argyrodite Ag₈GeS₆ by OFR2 (remark: it relaxed far from the starting structure) → volume 19.5 Å³/atom [expt.: volume = 19.99 Å³/atom (diffraction)]
Al2W3O12 (Pbcn) by BEEF-vdW → lattice parameter a 12.796 Å, unit cell dimension b 9.186 Å, c lattice constant 9.267 Å